Formula  Space group  Case  experiment  Theory  Theoretical smallest direct gap [eV]
PbSbSe2I  #12  -  -  B3PW91  1.917
MgGeO3  Pbca  -2.25% biaxial strain in the (001) plane  unstrained MgGeO3 (Pbca): optical gap 5.68 eV (polycrystal, 295 K, diffuse reflectance)  r²SCAN+D3(BJ)-ATM  3.995
Hf3ZrO8  Amm2  +3% biaxial strain in the (001) plane  -  HSE06  5.571
C2H6N10S2  P-1  at 3 GPa  -  HSE06+D3(BJ)  3.219
Zn3InAlSe6  R3  -  -  evGW0@PBEsol  2.455
Al2Cu2SeTe3  #5  -  -  HSE06  2.030
SnAlTe3  #162  using the AlGeTe3 cell parameters  -  r²SCAN+D3(BJ)  0.832
C23H12F3NO6S4  #2  -  -  RS-DDH  2.673